{"formula": "CsSbSe2", "sg": "P2_1/c", "xc": "DFT (LDA)", "formation energy [eV per atom]": -0.71}
{"formula": "chalcostibite copper antimony disulfide", "lab value": "smallest direct gap = 1.6 eV (300 K, optical absorption)", "xc": "HSE06, corrected for spin-orbit coupling", "computed least direct gap [eV]": 1.66}
{"formula": "orthorhombic perovskite strontium plumbate", "case": "at the r²SCAN equilibrium geometry", "lab value": "band gap = 1.76 eV (optical)", "xc": "r2SCANh", "computed least direct gap [eV]": 1.44}
{"formula": "rutile GeO2", "sg": "P42/mnm", "lab value": "shear modulus = 150 GPa (tetragonal, isotropic average), Young's modulus = 378 GPa (tetragonal, isotropic average), Poisson's ratio = 0.256 (rutile, 293 K, Hill average of single-crystal elastic constants, ultrasonic pulse), C11 = 337.2 GPa (single crystal, ultrasonics), C12 = 188.2 GPa (rutile structure, 298 K), C13 = 187.4 GPa (single crystal, ultrasonics)", "xc": "DFT-PBE", "isotropic shear modulus [GPa]": 123, "isotropic Young's modulus [GPa]": 307, "isotropic Poisson's ratio": 0.248, "elastic constant C11 [GPa]": 259, "elastic constant C12 [GPa]": 140, "elastic constant C13 [GPa]": 152}
{"formula": "hexagonal CrH", "sg": "P63/mmc", "lab value": "bulk modulus = 248 GPa (298 K, DAC XRD compression)", "xc": "PBE0", "bulk modulus [GPa]": 96}
{"formula": "antifluorite potassium telluride", "lab value": "volume = 45.15 Å³/atom (diffraction)", "xc": "AM05", "volume [Å³ per atom]": 45.6}
{"formula": "C (carbon)", "sg": "Fd-3m", "lab value": "C44 = 575.8 GPa (diamond, single crystal, 298 K)", "xc": "vdW-DF-cx", "elastic constant C33 [GPa]": 1053, "elastic constant C44 [GPa]": 564, "elastic constant C66 [GPa]": 564}
{"formula": "L12 CoPt3", "lab value": "ordered moment = 1.64 μB (for Co, polarized neutron diffraction), ordered moment = 0.26 μB (L1_2 ordered, for Pt, bulk, chemically ordered, polarized neutron scattering)", "xc": "r2SCAN+D4", "spin moment of Co [μB]": 2.29, "spin moment of Pt [μB]": 0.30}
{"formula": "D88 pentatitanium trisilicide", "lab value": "C33 = 268 GPa (hexagonal Ti5Si3, 298 K), C44 = 93 GPa (hexagonal Ti5Si3, 298 K), C66 = 89.3 GPa (single crystal, rectangular parallelepiped resonance)", "xc": "HSEsol", "elastic constant C33 [GPa]": 327, "elastic constant C44 [GPa]": 114, "elastic constant C66 [GPa]": 103}
{"formula": "intermetallic RuGa2", "sg": "Fddd", "lab value": "a = 8.19, c = 8.712 Å (orthorhombic TiSi2 type, ceramic, powder XRD, on the paper's own axes)", "xc": "r2SCAN0", "lattice constant a [Å]": 4.690, "lattice constant b [Å]": 8.113, "lattice constant c [Å]": 8.633}
{"formula": "Ce15B8N25", "sg": "R-3c", "xc": "r2SCANh", "net magnetic moment [μB per atom]": 0.19}
{"formula": "barium gadolinium zinc oxide (BaGd2ZnO5)", "sg": "Pnma", "xc": "HSEsol", "remark": "of the electrons alone, at long wavelengths", "refractive index": 2.04, "birefringence": 0.0218}
{"formula": "chalcopyrite ZnSiP2", "sg": "I-42d", "lab value": "a = 5.401 Å (chalcopyrite, 298 K)", "xc": "DFT-r2SCAN", "lattice constant a [Å]": 5.378, "lattice constant c [Å]": 10.466}
{"formula": "potassium copper indium selenide (K2CuIn3Se6)", "sg": "C2/c", "xc": "optB86b-vdW", "lattice constant a [Å]": 11.521, "lattice constant b [Å]": 11.524, "lattice constant c [Å]": 21.386, "cell angle β [degrees]": 97.92}
{"formula": "rock-salt lead selenide", "sg": "Fm-3m", "case": "at the r2SCAN+rVV10 geometry", "lab value": "band gap = 0.27 eV (halite)", "xc": "HSE06 with spin-orbit coupling", "computed band gap [eV]": 0.15}
{"formula": "sodium tantalum oxide (Na2Ta4O11)", "sg": "R-3c", "lab value": "a = 6.209, c = 36.609 Å (natrotantite)", "xc": "DFT-PBEsol", "lattice constant a [Å]": 6.198, "lattice constant c [Å]": 36.741}
{"formula": "monoclinic chromium(III) chloride", "lab value": "CrCl3 (P3212): volume = 22.60 Å³/atom (diffraction)", "xc": "DFT (LDA)", "volume [Å³ per atom]": 20.3}
{"formula": "cesium yttrium mercury selenide (CsYHgSe3)", "sg": "Cmcm", "lab value": "volume = 30.65 Å³/atom (153 K, diffraction)", "xc": "DFT-PBEsol", "volume [Å³ per atom]": 30.4}
{"formula": "Cs (cesium)", "sg": "Fm-3m", "xc": "r2SCAN+D4", "lattice constant a [Å]": 7.896}
{"formula": "B2 CuZn", "lab value": "shear modulus = 36.9 GPa (298 K, Hill average of single-crystal elastic constants, ultrasonic), Poisson's ratio = 0.356 (298 K, adiabatic, Hill average of single-crystal elastic constants, ultrasonic), C11 = 129 GPa, C12 = 109.7 GPa (single crystal); CuZn (bcc): Young's modulus = 98.067 GPa (polycrystal)", "xc": "DFT (LDA)", "isotropic shear modulus [GPa]": 39.1, "isotropic Young's modulus [GPa]": 108, "isotropic Poisson's ratio": 0.384, "elastic constant C11 [GPa]": 163, "elastic constant C12 [GPa]": 152, "elastic constant C13 [GPa]": 152}
{"formula": "BaTe4O9", "sg": "C2/c", "xc": "r2SCANh", "computed least direct gap [eV]": 4.40}
{"formula": "α-beryllium chloride", "lab value": "formation enthalpy = -490 kJ/mol (powder, 298 K, reaction calorimetry)", "xc": "BEEF-vdW", "formation energy [eV per atom]": -1.55}
{"formula": "manganese tantalum oxide (Mn3Ta2O8)", "sg": "I4_1/a", "xc": "r2SCAN+U", "formation energy [eV per atom]": -2.68}
{"formula": "InN (indium nitride)", "lab value": "volume = 15.39 Å³/atom (diffraction)", "xc": "rev-vdW-DF2", "volume [Å³ per atom]": 15.8}